Computed values

Crystal, Space group, Functional, Remark, Maximum zone-center phonon frequency (no LO-TO splitting) [1/cm], experiment
calcium tungstate, "I4_1/a, #88", BEEF-vdW, without LO-TO splitting, 890, "highest zone-centre phonon = 912 cm⁻¹ (scheelite, quoted from earlier observation)"
rock-salt CaSe, Fm-3m, "PET-MAD, harmonic, on a structure that the potential relaxed and DFT didn't", without LO-TO splitting, 178, "highest zone-centre phonon = 168 cm⁻¹ (single crystal, infrared reflection)"
rock-salt barium selenide, "Fm-3m, #225", SCAN, without LO-TO splitting, 107, highest zone-centre phonon = 100 cm⁻¹ (infrared reflection TO mode)
zinc-blende gallium arsenide, -, BEEF-vdW, without LO-TO splitting, 246, highest zone-centre phonon = 268.2 cm⁻¹ (far-infrared ellipsometry)